Computed values

* AlKTe2 (space group C2/c, monoclinic): HSEsol computed minimum vertical gap between the valence and conduction bands 2.82 eV, computed band gap with SOC 2.75 eV, calculated density 3.82 g/cm³, E_compound − E_competing phases -71 meV/atom
* CuGaCl4 (space group P-42c): hybrid DFT (HSE06) average volume per atom 27.1 Å³ per atom [experiment: volume 24.90 Å³/atom (288 K, diffraction)]
* Ti2CrKO6 (space group C2/m, monoclinic): r2SCAN+U heat of formation -2.90 eV per atom
* MnNaRb2F6 (space group I4/mmm, tetragonal): r2SCAN+U+rVV10 (remark: the magnetic order is undecided) magnetic moment per atom 0.40 μ_B/atom
* Al2PtMn2 (space group I4/mmm, tetragonal): the learned potential PET-OMATPES, at its own relaxed structure and not DFT's V0 (MLIP-relaxed structure) 14.57 Å³ per atom, E_f (MLIP energies, MLIP-relaxed geometries) -0.572 eV per atom, machine-learned force field energy above the hull of competing phases at MLFF-optimised geometries 119 meV/atom
* PbAl2O4 (space group Ama2): r2SCAN+rVV10 average volume per atom 14.0 Å³ per atom [experiment: volume 14.14 Å³/atom (diffraction)]
* FeIrF6 (space group R-3): DFT (r2SCAN) calculated density 6.08 g/cm³, E_compound − E_competing phases 5 meV/atom, cohesive energy per atom 4.21 eV per atom
* LiOH (space group P4/nmm, tetragonal): r2SCAN+rVV10 average volume per atom 8.5 Å³ per atom [experiment: volume 9.08 Å³/atom (diffraction)]
* Ir2PbS4 (space group Fd-3m, cubic): hybrid DFT (HSE06) computed minimum vertical gap between the valence and conduction bands 1.05 eV
* Mg3TeSe2 (space group R3m, rhombohedral), compare: mixture: DFT-PBEsol PBEsol equilibrium volume 28.42 Å³ per atom, PBEsol formation energy -1.067 eV per atom
* Hf3YN4 (space group P6_3/mmc, hexagonal): DFT (r2SCAN) average volume per atom 12.2 Å³ per atom
* HgLiRbCl4 (space group Ama2, orthorhombic): r2SCAN+rVV10 average volume per atom 28.3 Å³ per atom
* AlMnF5 (space group Cmcm, orthorhombic): r2SCAN+U bulk modulus B0 96 GPa
* NiCs3GeO5 (space group P-1, triclinic): r2SCAN+U heat of formation -1.65 eV per atom
* ThRb2Br6 (space group P-3m1, trigonal): r2SCAN+rVV10 calculated density 4.53 g/cm³, E_compound − E_competing phases 5 meV/atom, cohesive energy per atom 3.89 eV per atom
* MnFeF4 (space group I41md): r2SCAN+U+rVV10 magnetic moment per atom 0.00 μ_B/atom